Calculated properties

[HSE] ordered WTe1.5S0.5, two-dimensional structure (remark: doubtful: the step to a band edge, which was taken from another method's bands, may not hold here): calculated band-gap energy = 0.34 eV
[HSE06+D3(BJ)] NaCl-type strontium telluride(110) slab, d_slab = 9.4 Å: calculated band-gap energy = 2.47 eV; vs experiment: bulk SrTe (Fm-3m): smallest direct gap = 3.6 eV (optical spectroscopy)
[HSE06@PBE] orthorhombic InGaPAs in I2_12_12_1: calculated band-gap energy = 1.17 eV
[WC] tetragonal Fe5Co4Ni intermetallic in P4/mmm: calculated band-gap energy = 0.00 eV
[GGA-PBEsol] zincblende gallium(III) phosphide(110) slab in F-43m, d_slab = 13.5 Å: calculated band-gap energy = 0.84 eV; vs experiment: bulk GaP (F-43m): band gap = 2.35 eV (an indirect gap, at 1.3 K)
[GGA-PBEsol] tetragonal lithium silver niobium sulfide (LiAg2NbS4) in P-42m: calculated band-gap energy = 1.48 eV
[revPBE+D3] rutile germania: calculated band-gap energy = 1.39 eV; vs experiment: band gap = 4.68 eV (rutile, 10 K, optical absorption)
[HSE] rhombohedral BiSbS3 in R3m: calculated band-gap energy = 0.82 eV
[r²SCAN] trigonal strontium digermanide(11-20) slab, d_slab = 8.2 Å: calculated band-gap energy = 0.00 eV
[GGA-PBE] trigonal lithium zinc silicide (Li2ZnSi3) in P3m1, (11-20) surface plane, d_slab = 6.1 Å: calculated band-gap energy = 0.00 eV
[HSE06@PBE] tetragonal ordered Mg0.75Zn0.25O in I4/mmm: calculated band-gap energy = 4.19 eV
[GGA-PBEsol] half-Heusler TiNiSi: calculated band-gap energy = 0.73 eV